Formula & Symmetry & Case & Theory & Remark & Result & expt. \\
\hline
SrMg$_2$In$_6$(100) surface & Immm & 8.9 Å thin film & HSE06 hybrid DFT & - & density of states within about 0.2 eV of the Fermi energy 0.379 states/eV per atom & - \\
Sr2HgAsSb & Cmc21 & (100) surface, 9.2 Å film & sX-LDA & - & ionization potential 4.61 eV & - \\
W$_2$Ru$_4$IrPt & Amm2 & - & SCAN+rVV10 & - & V/N 13.9 A^3/atom & - \\
6R-tantalum diselenide & R3m & selenium-site iodine (site 3 of 4), 1/16 substitution & r2SCAN meta-GGA & doubtful: it includes the strain energy of another functional's geometry & energy of substitution 0.23 eV & - \\
RbK2Cl3 & Immm & (010) surface, 12.7 Å film & r2SCAN meta-GGA & - & calculated min. direct gap 5.633 eV & - \\
ordered Sn$_{0.25}$Ge$_{0.75}$ & Cmcm & neutral tin vacancy, simulation box of 32 atoms & r2SCAN meta-GGA & - & density of states within about 0.4 eV of the Fermi energy 0.154 states/eV per atom & - \\
Y$_4$Pd$_3$Ge & Pmm2 & neutral germanium vacancy, 32-atom supercell, referenced to the pure elements & DFT (PBEsol) & - & E$_{form}$ 2.15 eV & - \\
YScCu$_2$O$_4$(11$\bar{2}$0) surface & P$\bar{3}$m1 & 6.7 Å thin film & DFT-LDA & - & ionization potential 4.63 eV & - \\
CePdP & P6$_3$/mmc & - & HSE12s & - & density of states within about 0.4 eV of the Fermi energy 0.242 states/eV per atom; spin polarization near E$_F$ 13.82 %; highest spin magnetic moment among all atomic sites 0.992 μ_B & - \\
ZrNiAl & P$\bar{6}$2m & - & r2SCAN meta-GGA & - & density of states within about 0.4 eV of the Fermi energy 0.509 states/eV per atom & - \\
UBC & Cmcm & (100) surface, 7.2 Å film & r2SCAN+SOC & - & density of states within about 0.2 eV of the Fermi energy 1.477 states/eV per atom & - \\
Sc2Pt2In & P4/mbm & neutral Sc vacancy, 30-atom cell & DFT (PBEsol) & - & density of states within about 0.4 eV of the Fermi energy 0.620 states/eV per atom & - \\
GaAlNP & P$\bar{4}$m2 & aluminum-site lead, 1/8 substitution & DFT-LDA & doubtful: it includes the strain energy of another functional's geometry & energy of substitution 3.13 eV & - \\
SrLa$_2$Cu$_4$Ag$_2$ & Amm2 & - & DFT (PBEsol) & - & V/N 21.6 A^3/atom & - \\
Ti$_2$CoCu(110) surface & P4mm & 8.6 Å thin film & DFT (PBEsol) & - & surface energy σ 1.97 J m⁻² & - \\
Zr$_5$In$_3$(110) surface & Fmmm & 7.6 Å thin film & HSE06 hybrid DFT & - & calculated bandgap energy 0.00 eV & - \\
TaW$_4$Mo & P2$_1$/m & neutral tungsten vacancy (next to 3 Mo and 5 W), 24-atom supercell, referenced to the pure elements & r2SCAN+SOC & doubtful: it includes the strain energy of another functional's geometry & E$_{form}$ 4.67 eV & - \\
V$_5$MnFe$_4$(101) surface & P4/mmm & 11.1 Å thin film & r2SCAN meta-GGA & doubtful & calculated bandgap energy 0.00 eV & - \\
Cu$_2$In & Cmcm & neutral oxygen interstitial defect, Cu-rich environment, 36 atoms per supercell & HSE06 hybrid DFT & doubtful: it includes the strain energy of another functional's geometry & E$_{form}$ -0.33 eV & - \\
InPS$_2$Se$_2$ & C2 & - & DFT (PBEsol) & - & a 8.155 Å; lattice parameter b 9.164 Å; c-axis lattice parameter 5.699 Å; density 3.976 g/cm^3; average nearest-neighbor distance 2.186 Å; conventional unit cell angle β 133.8 ° & - \\
Nb2VWC3 & R3m & neutral C vacancy (site 3 of 3), 28-atom cell & DFT (PBEsol) & - & density of states within about 0.4 eV of the Fermi energy 0.596 states/eV per atom & - \\
Ba$_2$PtPd(010) surface & P2$_1$/m & 9.2 Å thin film & DFT (PBEsol) & - & surface energy σ 0.69 J m⁻² & - \\
LaY5Al4 & P4/mmm & (110) surface, 10.0 Å film & HSE12 & doubtful: it includes the strain energy of another functional's geometry & surface energy σ 1.09 J m⁻² & - \\
InB2P2As & P3m1 & - & PET-OMAD-S (machine-learned potential) & - & E$_{form}$ 0.10 eV per atom & - \\
BaNi3 & R-3m & (11-20) surface, 6.1 Å film & HSE06 hybrid DFT & - & net magnetic moment μ 0.58 μ_B/atom & - \\
Cs$_{2}$I$_{6}$Th(0001) surface & P-3m1 & t$_{film}$ = 6.8 Å & HSE06 hybrid DFT & - & E$_{vac}$ − E$_{CBM}$ 2.35 eV & - \\
SrPdAs & P63/mmc & - & MACE-MPA-0 (machine-learned potential) & - & V/N 23.9 A^3/atom & - \\
Bi$_2$Se$_2$Te & Immm & - & r2SCAN meta-GGA & - & V/N 34.7 A^3/atom & Bi2Se2Te (R-3m): volume 29.43 Å³/atom (diffraction) \\
Ca$_2$MgAsSb(100) surface & Cmc2$_1$ & 6.6 Å thin film & r2SCAN meta-GGA & - & surface energy σ 0.93 J m⁻² & - \\
SnGe$_6$Se$_3$Te$_4$ & Cm & neutral germanium vacancy (site 4 of 6), 42-atom supercell, referenced to the pure elements & HSE06 hybrid DFT & doubtful: it includes the strain energy of another functional's geometry & E$_{form}$ 0.28 eV & - \\
BaMgS$_2$(001) surface & Pnma & 6.9 Å thin film & r2SCAN+rVV10 & - & E$_{vac}$ − E$_{CBM}$ 3.44 eV & - \\
HfZr$_2$C$_3$ & - & (10$\bar{1}$0) thin film, thickness ≈ 11 Å, indexed as {211} in the underlying cubic cell, Ge substituted for the outermost C & DFT (PBEsol) & - & workfunction 4.66 eV & - \\